Q: What does PET-OMAD-S+D3(BJ) (machine-learned potential) give for InTe [P63/mmc] (+1.5% uniaxial strain along [11-20])?
A: The average volume per atom is 33.1 A^3/atom.
As measured, unstrained InTe (Fm-3m) has a volume of 29.22 Å³/atom (diffraction).

Task: estimate the PET-MAD-S 1.6 (machine-learned potential) result for Mg3BiH3 [Pm-3m].
Answer: average volume per atom 21.7 A^3/atom

Task: estimate the DFT (PBE) result for In3AlP2N2 [Amm2].
Answer: average volume per atom 19.2 A^3/atom

Task: estimate the DFT (PBEsol) result for LaSc2F9 [Cmmm].
Answer: average volume per atom 19.2 A^3/atom

Task: estimate the PW91 result for hexagonal diamond Si [P63/mmc] (-0.5% uniaxial strain along [1-100]).
Answer: average volume per atom 20.4 A^3/atom
In the lab, unstrained Si (Fd-3m) shows a volume of 20.02 Å³/atom (298 K, diffraction).

Task: estimate the PBE+U result for Mg2EuCo9 [P63/mmc].
Answer: average volume per atom 13.8 A^3/atom

Task: estimate the DFT (PBE) result for SnGe2Si [Cm] (R3m order with 25% unlike pairs).
Answer: average volume per atom 26.0 A^3/atom

Q: What does PET-MAD-S 1.6 (machine-learned potential) give for TaNbN2 [P3m1]?
A: The average volume per atom is 13.0 A^3/atom.

Q: What does DFT (r2SCAN) give for TiMoN2 [P-3m1]?
A: The average volume per atom is 9.8 A^3/atom.

Q: What does DFT (PBEsol) give for Al2PSb [R3m]?
A: The average volume per atom is 24.6 A^3/atom.

Task: estimate the DFT (PBE) result for La3YO6 [Cm].
Answer: average volume per atom 15.9 A^3/atom

Q: What does PET-MAD-S 1.6 (machine-learned potential) give for PbCdSSe [P3m1] (+1% uniaxial strain along [11-20])?
A: The average volume per atom is 25.0 A^3/atom.